GGA-PBEsol predicts that TiP-type HfP has a mean atomic volume of 17.5 Å3/atom. GGA-PBEsol predicts that ordered Ge0.75Si0.25 (P3m1, No. 156) has a mean atomic volume of 22.0 Å3/atom. GGA-PBEsol gives ThHfCl8 (I-4m2, No. 119) (biaxially strained by +1% in the (110) plane) a mean atomic volume of 24.7 Å3/atom. optB88-vdW predicts that CuNiRu (I4mm, No. 107) has a mean atomic volume of 12.3 Å3/atom. r²SCAN gives MnP-type PdSi (Pnma) (-1% biaxial strain in the (001) plane) a mean atomic volume of 14.6 Å3/atom. In the lab, unstrained PdSi (Pnma) shows a volume of 14.65 Å³/atom (diffraction). r²SCAN gives wurtzite InN (P63mc) (-0.8% uniaxial strain along [11-20]) a mean atomic volume of 15.5 Å3/atom. As measured, unstrained InN (P63mc) has a volume of 15.39 Å³/atom (diffraction). PET-OMat-S (machine-learned potential) predicts that SnO2 (C2/m, No. 12) has a mean atomic volume of 14.6 Å3/atom. Experiment gives SnO2 (P42/mnm) a volume of 11.91 Å³/atom (diffraction). HSE gives InZn2 (Cmcm, No. 63) a mean atomic volume of 18.8 Å3/atom.